Calculated properties

- intermetallic HfCd₂ (P6₃/mmc, No. 194): SevenNet-l3i5 (machine-learned potential) bulk modulus 89 GPa
- K₃CuFeO₄ (potassium copper iron oxide) (Cmcm, No. 63): PBE+U net magnetic moment 0.44 μB/atom
- intermetallic Ag₃AuCu₂Sn₂ (Pm, No. 6), (010)-plane biaxial strain: +3%, cell clamped out of plane: DFT-PBEsol mean distance to the nearest neighbour 2.775 Å, shortest distance from Ag to its first shell of neighbours 2.698 Å, longest distance from Ag to its first shell of neighbours 3.322 Å
- Ge2SiC (P-6m2): r²SCAN+rVV10 formation energy 1.26 eV/atom
- β1-PdZn, -0.8% [001] uniaxial strain: DFT-PBE lowest optical phonon at the zone centre (negative if imaginary) 145.4 cm⁻¹
- gamma-indium monoselenide (R3m, No. 160): DFT (LDA) volume 28.2 Å³/atom
- 2H delafossite copper aluminum oxide, ε_biax = -3.6% in the (0001) plane: HSE06+D3(BJ) calculated smallest direct gap 3.831 eV
- Eu3Ag6Pb5 (Pmmn): PBE+U lattice constant a 4.859 Å, lattice constant b 13.97 Å, lattice constant c 10.99 Å
- HgZnS2 (P3m1), +1% uniaxial strain along [11-20]: DFT-PBE (remark: doubtful: the gap is so narrow that the bands may be crossed or inverted) calculated smallest direct gap 0.113 eV
- BaSb₂Te₄, 2D form: DFT-PBE mean electron effective mass 0.11 m_e
- intermetallic Ti₂W₂Cu (Cm, No. 8), -1% [010] uniaxial strain: DFT (LDA) density of states within about 0.2 eV of the Fermi level 1.036 states/eV per atom
- MgCd₂ZnTe₄ (magnesium cadmium zinc telluride) (Pm, No. 6), under 4.5 GPa: DFT-PBEsol hole mass (harmonic mean over directions) 0.240 m_e
- TaNbMo2Co12 (P-6m2): DFT-PBE formation energy -0.14 eV/atom
- Al₂NP (R3m, No. 160): rVV10 lowest optical phonon at the zone centre (negative if imaginary) 153.9 cm⁻¹
- GeS, sheet: DFT (LDA) calculated band gap 1.62 eV
- rock-salt calcium sulfide (Fm-3m, No. 225), ε_biax = -1.5% in the (001) plane: PET-MAD-S 1.6 (machine-learned potential) volume 22.7 Å³/atom; vs experiment: unstrained CaS (Fm-3m): volume 23.03 Å³/atom (diffraction)
- Zn₂STe (P3m1, No. 156): DFT-PBE calculated smallest direct gap 0.225 eV
- In₅NP₂As₂ (R3m, No. 160): DFT-PBEsol formation energy -0.03 eV/atom
- Li₂TaNbO₆ (lithium tantalum niobium oxide) (C2/c, No. 15): DFT-PBE (remark: doubtful: it includes the strain energy of another functional's geometry) energy relative to the C2/m order 0.670 meV/atom
- InAl3P4 (P3m1): PBEsol0 calculated band gap 2.83 eV
- Sc₅CoSb₃ (scandium cobalt antimonide) (P6₃/mcm, No. 193): MACE-MPA-0 (machine-learned potential) bulk modulus 68 GPa
- HfZrSi₂O₈ (I-4, No. 82): PW91 (remark: doubtful: it includes the strain energy of another functional's geometry) formation energy -3.09 eV/atom
- ZrHf₂S₆ (zirconium hafnium sulfide), 2D form: DFT (LDA) hole mass (harmonic mean over directions) 0.232 m_e
- LaTiFe₄Si₄ (lanthanum titanium iron silicide) (C2/m, No. 12): BLYP (remark: doubtful) largest spin moment on one atom 0.015 μB